Computed values

DFT-r2SCAN run on CsGeSbBr₆ (P312) finished: electron band mass = 0.71 m_e
DFT-r2SCAN run on Nb₃Si₂ (P4/mbm), (100) in-plane biaxial strain of -1.6% finished: cell length c = 3.447 angstrom, mass density = 7.156 g/cm³, mean NN distance = 2.522 angstrom, d_min(Nb–first shell) = 2.576 angstrom, d_max from Nb to its first coordination shell = 2.671 angstrom, lattice strain Δd/d_0 of the (100) planes = 1.291 %
DFT-HSE06 run on wurtzite-derived Mg₂PN₃, (100) in-plane biaxial strain of -1.2% finished: d_max from N to its first coordination shell = 1.674 angstrom, lattice strain Δd/d_0 of the (100) planes = 0.852 %
DFT-r2SCAN run on Pd₅Sn (Pmmn) finished: mass density = 11.54 g/cm³, mean NN distance = 2.770 angstrom, a-axis lattice constant = 4.040 angstrom, unit-cell edge length b = 8.317 angstrom, cell length c = 5.573 angstrom, average Sn-site bond length (12 nearest neighbors) = 2.807 angstrom
HSE06+D3 run on C₆F₈O₄ (P1̄) finished: calculated band gap = 4.4 eV
DFT (LDA) run on MgAl2O4 spinel (Fd-3m), -1.5% uniaxial strain along [111] finished: calculated E_g^dir = 5.305 eV
HSE06+D3(BJ) run on C₁₂H₁₄Cl₄N₄O₂Pt (P1̄), at a pressure of 1.5 GPa finished: calculated band gap = 2.8 eV
r2SCAN+D3(BJ) run on Hf2Te3SeCl4 (Cm) finished: hole conductivity effective mass (directional harmonic mean) = 0.680 m_e
HSE06+D3(BJ) run on CaSbTe₃ (R3̄) finished: calculated band gap = 1.5 eV
DFT-HSE06 run on Y2ZnSnO6 (C2/m) finished: calculated band gap = 4.3 eV
r2SCAN+D3(BJ) run on NbRe₃Se₆Te₂ (P3m1) finished: heat of formation = -0.3 eV atom⁻¹
DFT (LDA) run on Ti₃WRu₃Co (P4mm) (remark: doubtful; without LO-TO splitting) finished: highest phonon wavenumber at q = 0 (without LO–TO splitting) = 354 cm⁻¹
DFT (LDA) run on NbRh₂Zn (I4/mmm), strained +1.8% in shear between [001] and [110] finished: calculated band gap = 0.0 eV
r2SCAN+rVV10 run on CH₆N₃O₄Re (P1̄) finished: 50th-percentile optical transition energy = 8.367 eV
DFT (LDA) run on MnTe₂ (Fd3̄m) finished: volume per atom = 24 Å^3/atom [experiment: MnTe2 (Pa-3): volume = 27.89 Å³/atom (diffraction)]
r2SCAN+rVV10 run on Pt₃ZrTeSe₇ (P3m1), at a pressure of 1 GPa finished: a-axis lattice constant = 3.777 angstrom, cell length c = 21.64 angstrom, mass density = 8.428 g/cm³, mean NN distance = 2.578 angstrom
SevenNet-0 (machine-learned potential) run on ordered Sn₀.₃Ge₀.₄Si₀.₃ (Imm2), (001) in-plane biaxial strain of +0.75% finished: strain energy = 0.562 meV/atom, avg. in-plane stress (+ = tension) = 0.447 GPa
DFT-HSE06 run on Ga2SeTe2 (Imm2), +2.25% uniaxial strain along [100], other dimensions held finished: mean NN distance = 2.474 angstrom, d_min(Te–first shell) = 2.649 angstrom, d_max from Te to its first coordination shell = 2.689 angstrom
DFT-PBEsol run on Ta₂Al₃ (C2/m) finished: electronic density of states near the Fermi level (within about 0.2 eV) = 0.441 states/eV per atom
B3PW91 run on ordered Ga₀.₇₅Al₀.₂₅P₀.₂₅As₀.₇₅ (P3m1), (101̄0) in-plane biaxial strain of +1% finished: calculated band gap = 2.0 eV
MACE-MPA-0 (machine-learned potential) run on ordered Na₂Li₂Hf₀.₅Ti₀.₅O₄ (P1̄) finished: heat of formation = -2.4 eV atom⁻¹
DFT-PBEsol run on AsBi (C2/m) finished: bulk modulus K = 42 GPa
vdW-DF3-opt2 run on TiMo₂Cu (P4mm) finished: volume per atom = 15 Å^3/atom
DFT-PBEsol run on Hg₄SnSe₂Te₃ (R3̄m) (remark: doubtful) finished: electronic density of states near the Fermi level (within about 0.2 eV) = 0.359 states/eV per atom